LaMg₂In (P4/mmm, tetragonal) | r²SCAN | states at the Fermi level: 0.60 per eV per atom
Cs₂ZrI₆ (Fm-3m, cubic) | r²SCAN+rVV10 | mean Bader basin volume (Cs): 40.2 Å³ | mean Bader basin volume (Zr): 14.1 Å³ | mean Bader basin volume (I): 49.3 Å³
Ca₂IrCu (Amm2, orthorhombic) | r²SCAN | field gradient Vzz (Cu): -4.50 ×10²¹ V/m² | field gradient's asymmetry (Cu): 0.48 | quadrupole coupling size (Cu): 24.0 MHz | highest NQR line (Cu): 12.4 MHz
vacancy-ordered double perovskite K₂TiCl₆ | r²SCAN+rVV10 | distance to the next valence band: 0.00 eV
Nb2Mo2C3 (C2/m) | r²SCAN | reflectance (450 nm): 51 % | reflectance (550 nm): 56 % | reflectance (633 nm): 56 % | reflectance (650 nm): 56 %
Hf(P₂S₆)₂ (I4₁/a, tetragonal) | r²SCAN | distance to the next valence band: 0.00 eV
Sr2Pd5Ag5 (Pmmm) | r²SCAN | calculated band gap: 0.00 eV
MnFe₂InC (C2/m, monoclinic) | r²SCAN | elastic constant (C44): 68.4 GPa | elastic constant (C55): 72.4 GPa | elastic constant (C66): 84.4 GPa | elastic constant (C15): 6.3 GPa | elastic constant (C25): 1.5 GPa | elastic constant (C35): 8.1 GPa
Sc₄GeTe₄ (C2/m, monoclinic) | r²SCAN+rVV10 | elastic constant (C11): 90.3 GPa | elastic constant (C12): 33.7 GPa | elastic constant (C13): 24.6 GPa | elastic constant (C22): 104 GPa | elastic constant (C23): 20.6 GPa | elastic constant (C33): 112 GPa
C₁₄H₈CuF₄N₄O₄ (P-1, triclinic) | r²SCAN+rVV10 | volume: 10.3 Å³ per atom [experimental value: volume 11.05 Å³/atom (293 K, diffraction)]
CsGaUO₂(PO₄)₂ (P-1, triclinic) | r²SCAN | electron density of states mass: 28 m_e | effective density of conduction states at 300 K: 3.8e+21 per cm³ | distance to the next conduction band: 0.09 eV | hole mass: 13 m_e | hole density of states mass: 9.0 m_e | effective density of valence states at 300 K: 6.8e+20 per cm³
LiAm₂O₃ (Immm, orthorhombic) | r²SCAN | states at the Fermi level per eV per atom of its element (Am 6d): 0.070 | states at the Fermi level per eV per atom of its element (Am 5f): 1.71 | states at the Fermi level per eV per atom of its element (O 2p): 0.13
C₆H₂₂Cl₇N₄Rh (C2/c, monoclinic) | r²SCAN+rVV10 | electron density of states mass: 2.4 m_e | effective density of conduction states at 300 K: 9.3e+19 per cm³ | distance to the next conduction band: 0.06 eV | hole mass: 35 m_e | hole density of states mass: 18 m_e | effective density of valence states at 300 K: 2e+21 per cm³
Ag₆NiF₈ (R-3, rhombohedral) | r²SCAN+U | field gradient Vzz (Ag): -5.78 ×10²¹ V/m² | field gradient's asymmetry (Ag): 0.97 | field gradient Vzz (Ni): -0.032 ×10²¹ V/m² | field gradient's asymmetry (Ni): 0.00 | quadrupole coupling size (Ni): 0.126 MHz | highest NQR line (Ni): 0.063 MHz
C₁₂H₁₆Cl₃Cu₃N₄ (P-1, triclinic) | r²SCAN+rVV10 | mean Bader charge (N): -1.30 e | mean Bader charge (H): 0.07 e | mean Bader charge (Cu): 0.67 e | mean Bader charge (C): 0.34 e | mean Bader charge (Cl): -0.67 e
Cu₂HgSiTe₃S (Cm, monoclinic) | r²SCAN+rVV10 shifted to the HSE06 gap | refractive index at 589 nm (at 23° from a): 3.56 | refractive index at 589 nm (along b): 3.86 | refractive index at 589 nm (at 13° from c): 3.82
C15H10ClNO2 (P-1) | r²SCAN+rVV10 | calculated least direct gap: 1.79 eV
V6Cr5Ga (Immm) | r²SCAN | mean Bader basin volume (V): 11.5 Å³ | mean Bader basin volume (Cr): 13.9 Å³ | mean Bader basin volume (Ga): 16.5 Å³
MnAuTe₂ (R-3m, rhombohedral) | r²SCAN+rVV10 | calculated band gap with spin-orbit coupling: 0.00 eV
Tm₂S₃ (P2₁/m, monoclinic) | r²SCAN | mean Bader charge (Tm): 1.99 e | mean Bader charge (S): -1.33 e
CsCrTiF₆ (C2, monoclinic) | r²SCAN+U | hole mass (at 8° from the normal to the ab plane): 7.1 m_e | hole mass (along b): 7.3 m_e | hole mass (at 8° from a): 41 m_e
Mg(NH₃)(H₅BN)₂ (P2₁/c, monoclinic) | r²SCAN+rVV10 | density: 1.13 g/cm³
LiAg₂IrCl₈ (P2/m, monoclinic) | r²SCAN+rVV10 | volume: 22.0 Å³ per atom
C₂₃H₂₈N₂O₅ (C2, monoclinic) | r²SCAN + spin-orbit coupling | valence spin splitting: 0.00 meV | conduction spin splitting: 0.00 meV
AgAu₅Si (P4/mmm, tetragonal) | r²SCAN | states at the Fermi level per eV per atom of its element (Ag 4d): 0.035 | states at the Fermi level per eV per atom of its element (Au 5d): 0.093 | states at the Fermi level per eV per atom of its element (Si 3p): 0.38
Sr₃Al₂N₄ (C2/c, monoclinic) | r²SCAN | mean Bader charge (Sr): 1.44 e | mean Bader charge (Al): 2.42 e | mean Bader charge (N): -2.29 e
Ni8ZnSn2 (Immm) | r²SCAN | magnetisation: 0.17 T | spin polarisation at Fermi level: -57 %
Ir₆ZnAl₅ (Cmmm, orthorhombic) | r²SCAN | states at Fermi level with spin-orbit coupling: 0.11 per eV per atom | cohesive energy with spin-orbit coupling: 5.73 eV/atom
Ba₄Nd₂Cd₃Se₁₀ (Cmc2₁, orthorhombic) | r²SCAN+rVV10 | mean electron effective mass: 0.49 electron masses
TaV₃Mo₈ (Cmmm, orthorhombic) | r²SCAN | mean Bader basin volume (Ta): 14.8 Å³ | mean Bader basin volume (V): 11.6 Å³ | mean Bader basin volume (Mo): 16.6 Å³
PdAsSe₄ (P2/m, monoclinic) | r²SCAN+rVV10 | nearest neighbours (Pd–Se): 2.52 Å | nearest neighbours (As–Se): 2.56 Å
Ru₂TiAl (P4/mmm, tetragonal) | r²SCAN | interband ε2 (0.5 eV): 38 | interband ε2 (0.75 eV): 12 | interband ε2 (1 eV): 5.2 | interband ε2 (1.25 eV): 8.0 | interband ε2 (1.5 eV): 10 | interband ε2 (2 eV): 18